BEEF-vdW predicts that B3 AlSb has a formation energy of -0.17 eV atom⁻¹. Experiment gives it a formation enthalpy of -50.4 kJ/mol.
vdW-DF3-opt2 predicts that Ba2 Cu3 Na1 S5 (space group C2/m, No. 12) has a formation energy of -1.10 eV atom⁻¹.
RPBE predicts that Ba2 Bi1 Fe1 S5 (space group Pnma, No. 62) has a formation energy of -1.15 eV atom⁻¹.
rVV10 gives rock-salt GdAs a formation energy of -1.51 eV atom⁻¹. In experiments on it, the formation enthalpy is -74.4 kcal/mol (NaCl structure).
revTPSS predicts that Aurivillius-phase SrBi2Nb2O9 (space group Cmc2_1, No. 36) has a formation energy of -2.31 eV atom⁻¹.
B3LYP gives Gd1 Mn1 O3 (space group Pnma, No. 62) a formation energy of -2.96 eV atom⁻¹.
HSE06 predicts that Ge3 Na1 P3 (space group Pmc2_1, No. 26) has a formation energy of -0.20 eV atom⁻¹.
r²SCAN0 gives Cl3 Ga1 (space group C2/m, No. 12) a formation energy of -1.36 eV atom⁻¹. When it is measured, the formation enthalpy is -525 kJ/mol (298 K, thermochemical tables).
r²SCAN+D4 gives K1 O6 Os2 (space group Fd-3m, No. 227) a formation energy of -1.33 eV atom⁻¹.
AM05 gives Cu1 H1 (space group P6_3mc, No. 186) a formation energy of 0.13 eV atom⁻¹. As measured, Cu1 H1 (P63mc) has a formation enthalpy of 5.1 kcal/mol (298 K).
optB88-vdW predicts that Cs2 Cu1 Nb1 Se4 (space group Fddd, No. 70) has a formation energy of -1.05 eV atom⁻¹.
B3LYP predicts that rock-salt LiF has a formation energy of -3.23 eV atom⁻¹. Measurements on it find a formation enthalpy of -611.7 kJ/mol (298 K).
PBE0 predicts that NaIn(TeO3)2 (space group Pbca) has a formation energy of -1.32 eV atom⁻¹.
rev-vdW-DF2 predicts that sapphire (Al2O3) has a formation energy of -3.22 eV atom⁻¹. Measurements on Al2O3 (R-3c) find a formation enthalpy of -400.4 kcal/mol (α, 298.16 K).
GGA-PBEsol gives Cs2 Hg1 Se8 Sn3 (space group P2_12_12_1, No. 19) a formation energy of -0.58 eV atom⁻¹.
SCAN predicts that Cs3Bi2I6Cl3 (space group P-3m1) has a formation energy of -1.24 eV atom⁻¹.
r²SCAN+D3 gives Cs1 Cu2 I3 (space group Cmcm, No. 63) a formation energy of -0.70 eV atom⁻¹.
revTPSS gives Nb1 Se3 (space group P2_1/m, No. 11) a formation energy of -0.74 eV atom⁻¹.
OFR2 gives rock-salt HfC a formation energy of -1.07 eV atom⁻¹. In experiments on it, the formation enthalpy is -208 kJ/mol (298 K).
revPBE+D3 gives AlB2-type UB2 a formation energy of -0.65 eV atom⁻¹. As measured, UB2 (P6/mmm) has a formation enthalpy of -164.43 kJ/mol (298 K).
revPBE predicts that Cl3 Hg1 Tl1 (space group Pnma, No. 62) (remark: it relaxed far from the starting structure) has a formation energy of -0.78 eV atom⁻¹.
LAK gives I5 Nb1 (space group P-1, No. 2) a formation energy of -0.50 eV atom⁻¹. Experimentally, I5 Nb1 (phase not stated) has a formation enthalpy of -270.7 kJ/mol (298 K).
r²SCAN+rVV10 gives In2 Li2 S6 Si1 (space group Cc, No. 9) a formation energy of -1.04 eV atom⁻¹.
r²SCAN+D4 predicts that Co2MnGe (space group Fm-3m) has a formation energy of -0.30 eV atom⁻¹. Measurements on it find a formation enthalpy of -126.4 kJ/mol (powder, 298 K, high-temperature direct synthesis calorimetry).